First-principles data

ordered AlSe₀.₅S₀.₅ (#31), +1% uniaxial deformation along [001] / PBE / calculated band gap: 1.78 eV
TiSn₃S₈ (#166), +1% uniaxial deformation along [112̄0] / HSE06 / calculated band gap: 1.26 eV
Ru₂Pt (#12), shear strain of +6.75% between the [001] and [010] directions / r2SCAN / calculated band gap: 0.00 eV
TiO₂ (#136), cell parameters taken from SnO₂ / HSE06 / calculated band gap: 2.81 eV [observed: unstrained TiO2 (phase not stated): band gap = 3.2 eV (bulk)]
ScInN2 (R-3m) / PW91 / calculated band gap: 1.04 eV
GeSi₅ (#44), +3% uniaxial deformation along [001] / GLLB-SC / calculated band gap: 0.72 eV
MgCd2S3 (P63mc), -1% biaxial strain in the (10-10) plane / HSE06@PBE / calculated band gap: 2.57 eV
antifluorite K₂O, -1.6% uniaxial deformation along [111] / TPSS / calculated band gap: 2.27 eV
TaPt₃S₆Se₂ (#10) / GFN1-xTB (tight binding) / calculated band gap: 0.00 eV
Al4N3P (Amm2) / vdW-DF-cx / calculated band gap: 0.00 eV
wurtzite AlSb (P63mc), +2% biaxial strain in the (10-10) plane, other dimensions held / HSE06@PBE / calculated band gap: 1.40 eV [observed: unstrained AlSb (zincblende, F-43m): band gap = 1.6 eV (0 K)]
VNbCN (#156), biaxially strained by +3% in the (0001) plane, cell otherwise fixed / PBEsol / calculated band gap: 0.00 eV
BaCdF₂Cl₂ (#166), cell parameters taken from BaHgF₂Cl₂ / PBE / calculated band gap: 2.70 eV
In₃GaTeSe₃ (#156), biaxially strained by +2.4% in the (0001) plane, cell otherwise fixed / r2SCAN+D4 / calculated band gap: 0.22 eV
Sr₂Zr₂OSe₅ (#38) / HSE06@PBE / calculated band gap: 1.21 eV
Mo2SeS3 (P3m1), +0.8% biaxial strain in the (0001) plane / HSE06@PBE / calculated band gap: 1.16 eV [observed: Mo2SeS3 (alloy, P63/mmc): optical gap = 1.79 eV (1 layer, photoluminescence)]
La₂IrIn₈ (#123) / PBEsol / calculated band gap: 0.00 eV
Sr₂ZrTiO₆ (#87) / HSE06 / calculated band gap: 4.13 eV
alpha-cristobalite-type CO2 (P41212), at 9 GPa / GW (G0W0@PBE) / calculated band gap: 9.71 eV
trigonal Se (#154) / GW (G0W0@LDA) / calculated band gap: 1.63 eV [observed: band gap = 1.8 eV (298 K)]
Ca₅ZnO₆ (#10) / HSE06@PBE / calculated band gap: 4.97 eV
Mg₃ZnSi₂O₈ (#166), biaxially strained by +2.4% in the (0001) plane, cell otherwise fixed / PBEsol / calculated band gap: 2.95 eV
MnLi₂Sn (#225) / LDA / calculated band gap: 0.00 eV
rock-salt CsCl (Fm-3m) / HSE06 / calculated band gap: 6.27 eV [observed: CsCl (Pm-3m): band gap = 8.4 eV (approximate, exciton absorption not clearly separated, optical absorption)]
Ge₄SSeTe₂ (#6), biaxially strained by -2.4% in the (001) plane, cell otherwise fixed / SCAN (remark: doubtful: the gap is so narrow that the bands may be crossed or inverted) / calculated band gap: 0.02 eV
Ge₂N₂O (#44), -3% uniaxial deformation along [010] / HSE06@PBE / calculated band gap: 3.99 eV
TiSi₂O₆ (#21), C222 chemical order, 33% hetero-pairs / AM05+U / calculated band gap: 3.89 eV
rock-salt PbSe (#225), biaxial ε_∥ = -1.6%, (001) plane / GW (G0W0@PBE) / calculated band gap: 0.68 eV [observed: unstrained PbSe (Fm-3m): band gap = 0.28 eV (300 K)]
MoSe₂, atomically thin sheet, +2% in-plane uniaxial strain perpendicular to the shortest lattice vector / HSE06 / calculated band gap: 1.96 eV
Pb₂ZrTiO₆ (#38) / HSE06 / calculated band gap: 3.27 eV
SnSi₄C₃Ge₂ (#156), pressurized to 5 GPa / GFN1-xTB (tight binding) / calculated band gap: 0.00 eV
Ga₂PBr (#160), cell parameters taken from Ga₂PCl / PBE0@PBE / calculated band gap: 2.14 eV